DFT results

crystal; symmetry; system; lab value; functional; remark; result
(10-10) 1T-LiTiS2 surface; -; thickness t = 5.9 Å; -; GGA-PBE; -; vacuum work function 4.66 eV
W3Mo5N8; Cm; neutral W-on-Mo antisite (site 3 of 3), 32-atom cell, from the pure elements; -; PET-OMat-S (machine-learned potential); -; formation energy 0.43 eV
(110) PtNiSi surface; F-43m; thickness t = 9.7 Å; -; DFT-LDA; doubtful: it includes the strain energy of another functional's geometry; surface formation energy 2.03 J/m2
(001) epsilon-FeSi surface; P2_13; thickness t = 8.8 Å; -; DFT-LDA; doubtful: it includes the strain energy of another functional's geometry; surface formation energy 2.88 J/m2
(010) CoNiGe2 surface; Pmc2_1; thickness t = 5.9 Å; -; GGA-PBEsol; -; average DOS within approximately ±0.2 eV of the Fermi level 0.457 states/eV per atom
Au5Sn; R32; Pd-on-Au substitution (next to 10 Au and 2 Sn), 20% Pd doping; -; r²SCAN; -; "cell parameter a 5.113 Å; lattice constant c 14.19 Å; average bond length at the dopant site (12 nearest neighbors) 2.930 Å; change in cell volume per atom -3.000 %"
alpha-CsPbI3; Pm-3m; -; CsPbI3 (Pnma): formation enthalpy = -538.9 kJ/mol (solution calorimetry in DMSO); GGA-PBE; -; formation energy per atom -1.14 eV/atom
NaAuPb; Fmmm; (110) surface, 9.8 Å film; -; optB88-vdW; -; average DOS within approximately ±0.2 eV of the Fermi level 0.301 states/eV per atom